orthorhombic ruthenium tetraboride (RuB4) in Pnnm, at 2 GPa by MACE-MPA-0 (machine-learned potential) => volume 8.0 Å^3/atom
rock-salt stannous telluride, +2% biaxial strain in the (001) plane by MACE-MPA-0 (machine-learned potential) => volume 33.9 Å^3/atom; vs experimental value: unstrained SnTe (Fm-3m): volume 31.55 Å³/atom (diffraction)
orthorhombic Si2TiZr in Pmc2_1 by GGA-PBEsol => volume 16.0 Å^3/atom
rock-salt lead monoselenide in Fm-3m by LDA => volume 27.1 Å^3/atom; vs experimental value: volume 28.71 Å³/atom (diffraction)
rhombohedral SeTe3Zn4 in R3m by PET-MAD-S 1.6+D3(BJ) (machine-learned potential) => volume 26.5 Å^3/atom
CsAgMoS4 in F-43m by PET-OMat-S (machine-learned potential) => volume 44.9 Å^3/atom
rhombohedral HfV in R-3m by GGA-PBE => volume 18.4 Å^3/atom
WVO4 in Cmmm, no spin by LDA+U => volume 10.1 Å^3/atom
hexagonal titanium(III) nitride (TiN) in P6_3/mmc, -2% uniaxial strain along [11-20] by MEAM (force field) => volume 9.5 Å^3/atom; vs experimental value: unstrained TiN (Fm-3m): volume 9.49 Å³/atom (diffraction)
orthorhombic HfP2S6 in Fdd2 by GGA-PBEsol => volume 27.1 Å^3/atom
tetragonal Li2PbSn in P4/mmm, -1.5% uniaxial strain along [110] by MACE-MPA-0 (machine-learned potential) => volume 21.8 Å^3/atom
orthorhombic AlGa4P5 in Imm2 by GGA-PBE => volume 20.9 Å^3/atom
cubic CaO6SrTiZr in F-43m by PET-MAD-S 1.6 (machine-learned potential) => volume 12.8 Å^3/atom
tetragonal GeSi3 in P-4m2, +1.5% biaxial strain in the (100) plane by GFN1-xTB (tight binding) => volume 23.0 Å^3/atom
monoclinic HfO8Sn3 in P2/m by PET-MAD-S 1.6 (machine-learned potential) => volume 12.2 Å^3/atom
Al2PAs in Cm by GFN1-xTB (tight binding) => volume 21.5 Å^3/atom
Cd2Sn2SSe3 in R3m, +2% biaxial strain in the (10-10) plane by PET-MAD-S 1.6 (machine-learned potential) => volume 24.9 Å^3/atom
Ge3Si in P-4m2, -1.5% uniaxial strain along [100] by GGA-PBE => volume 22.8 Å^3/atom
monoclinic PSe3Sr in P2_1/c by PET-MAD-S 1.6 (machine-learned potential) => volume 27.3 Å^3/atom; vs experimental value: volume 26.68 Å³/atom (diffraction)
rhombohedral AlGaSb2 in R3m, -1.5% uniaxial strain along [0001] by GGA-PBEsol => volume 28.7 Å^3/atom
LiVS2 in C2/m by PET-OMat-S (machine-learned potential) => volume 14.8 Å^3/atom; vs experimental value: LiVS2 (P-3m1): volume 15.19 Å³/atom (diffraction)
orthorhombic AsB2Ga2N3 in Pmm2 by LDA => volume 13.7 Å^3/atom
rhombohedral dibismuth triselenide by r²SCAN+D4 => volume 29.2 Å^3/atom; vs experimental value: volume 28.38 Å³/atom (diffraction)
orthorhombic Cd3Mg3O8Zn2 in Pmm2, -3% biaxial strain in the (001) plane by MACE-MPA-0 (machine-learned potential) => volume 11.0 Å^3/atom